How well do first-principles methods describe ZrSnTe (P4/nmm)?

Lattice constant c
- calculated, DFT-r2SCAN: 8.784 Å
- calculated, PBE+D3(BJ): 8.684 Å
- calculated, DFT-PBEsol: 8.68 Å
- calculated, DFT (LDA): 8.624 Å
- calculated, DFT-PBE: 8.788 Å
- experiment: 8.721 Å (single crystal, X-ray diffraction)
- experiment: 8.705 Å (single crystal, 296 K, single-crystal X-ray diffraction)
- experiment: 8.705 Å (single crystal, 300 K, single-crystal X-ray diffraction)

Lattice constant a
- calculated, DFT-PBEsol: 4.045 Å
- calculated, DFT-PBE: 4.106 Å
- calculated, PBE+D3(BJ): 4.05 Å
- calculated, DFT (LDA): 4.019 Å
- calculated, DFT-r2SCAN: 4.096 Å
- experiment: 4.06 Å (single crystal, 296 K, single-crystal X-ray diffraction)
- experiment: 4.055 Å
- experiment: 4.061 Å (single crystal, 300 K, single-crystal X-ray diffraction)

Density
- calculated, DFT-r2SCAN: 7.61 g/cm³
- calculated, r2SCAN+rVV10: 7.71 g/cm³
- calculated, PBE+D3(BJ): 7.871 g/cm³
- calculated, vdW-DF3-opt2: 7.72 g/cm³
- calculated, HSEsol: 7.96 g/cm³
- calculated, DFT-PBEsol: 7.892 g/cm³
- calculated, DFT-PBE: 7.565 g/cm³
- calculated, rev-vdW-DF2: 7.68 g/cm³
- experiment: 7.826 g/cm³ (tetragonal, calculated from X-ray cell)